Computed values

According to HSE06, cubic Mg4ZnCd3Al4 (space group No. 215) has a theoretical bandgap energy of 0.0 eV.

At the HISS level, tetragonal CdGa2SnAs4 (space group No. 121) shows a theoretical bandgap energy of 1.0 eV.

According to HSE12s, tetragonal La5Ag (space group No. 123) (+3% biaxial strain in the (110) plane, other dimensions held) has a theoretical bandgap energy of 0.0 eV.

According to r²SCAN, rhombohedral ZrNb4VN6 (space group No. 146) has a theoretical bandgap energy of 0.0 eV.

According to ωB97X, orthorhombic Mg2OS (space group No. 59) (at 2 GPa) has a theoretical bandgap energy of 9.4 eV.

According to DD-r²SCANH, orthorhombic PbZn2Te3 (space group No. 44) (on the lattice of HgZn2Te3) has a theoretical bandgap energy of 1.3 eV.

According to HSE06, rhombohedral NaAgC2N2 (space group No. 166) has a theoretical bandgap energy of 3.6 eV.

According to HISS, monoclinic SnSi6C (space group No. 6) (remark: doubtful: the cell isn't fully relaxed) has a theoretical bandgap energy of 0.0 eV.

According to GGA-PBEsol, monoclinic TeO2 (space group No. 5) has a theoretical bandgap energy of 2.8 eV. Measurements on TeO2 (α, P41212) find an optical gap of 3.75 eV.

According to HISS, tetragonal KAuC2 (space group No. 131) has a theoretical bandgap energy of 3.2 eV.

According to vdW-DF3-opt1, tetragonal Au4TeSe (space group No. 99) has a theoretical bandgap energy of 0.0 eV.

At the HSE06 level, tetragonal Y3CuNi2 (space group No. 123) shows a theoretical bandgap energy of 0.0 eV.

According to LDA, hexagonal Zr2Zn2GaSn (space group No. 187) (on the lattice of Zr2Zn2GaAl) has a theoretical bandgap energy of 0.0 eV.

According to DD-RSH-CAM, ScAl3N4 (space group Pm) has a theoretical bandgap energy of 5.5 eV.

At the vdW-DF3-opt1 level, rhombohedral Hf2CCd (space group No. 160) shows a theoretical bandgap energy of 0.0 eV.

According to BEEF-vdW, ZrSe2 (space group R-3m) (-0.75% biaxial strain in the (0001) plane) has a theoretical bandgap energy of 0.4 eV. In experiments on unstrained ZrSe2 (P-3m1), the band gap is 1.2 eV.

At the GGA-PBEsol level, orthorhombic GaAlAs2 (space group No. 25) shows a theoretical bandgap energy of 1.1 eV.

At the r²SCAN level, tetragonal TaFePtPd (space group No. 119) (-1% biaxial strain in the (001) plane) shows a theoretical bandgap energy of 0.0 eV.

At the HSE06 level, triclinic Pt2S2ClF3 (space group No. 1) shows a theoretical bandgap energy of 3.1 eV.

At the HSE06 level, tetragonal Sr2Se3 (space group No. 109) (at 2 GPa) shows a theoretical bandgap energy of 1.2 eV.

At the AK13 level, BeAu2SnS4 (space group I-4) shows a theoretical bandgap energy of 0.8 eV.

At the DD-r²SCANH level, tetragonal Na2KPS4 (space group No. 121) (on the lattice of Na2TlPS4) shows a theoretical bandgap energy of 5.0 eV.

At the r²SCANh level, rhombohedral Al5P3As2 (space group No. 160) shows a theoretical bandgap energy of 2.2 eV.

At the LDA level, orthorhombic BaTl2S4 (space group No. 66) shows a theoretical bandgap energy of 1.4 eV.

At the HSE06 level, hexagonal Ti6PtTe2 (space group No. 189) shows a theoretical bandgap energy of 0.0 eV.

According to HSE06, orthorhombic ScCoIr2B2 (space group No. 66) (+2% biaxial strain in the (010) plane, other dimensions held) has a theoretical bandgap energy of 0.0 eV.

At the HSE06 level, triclinic MgZrPbO5 (space group No. 2) shows a theoretical bandgap energy of 3.1 eV.

According to LDA, cubic perovskite CsMgCl3 (space group Pm-3m) (at 4 GPa) has a theoretical bandgap energy of 3.9 eV. Measurements on CsMgCl3 (P63/mmc) at ambient pressure find a band gap of 8.5 eV.

According to DD-r²SCANH+SOC, orthorhombic La4Se3SF4 (space group No. 42) has a theoretical bandgap energy of 2.7 eV. In experiments on LaFS0.25Se0.75 (alloy, P4/nmm), the band gap is 2.28 eV (diffuse reflectance).

At the BEEF-vdW level, tetragonal Zr4GaSi (space group No. 97) shows a theoretical bandgap energy of 0.0 eV.

According to HSE06, tetragonal Nb5In (space group No. 123) (+3.6% biaxial strain in the (001) plane, other dimensions held) has a theoretical bandgap energy of 0.0 eV.

According to HSE12s, orthorhombic InGaS2 (space group No. 31) has a theoretical bandgap energy of 2.2 eV.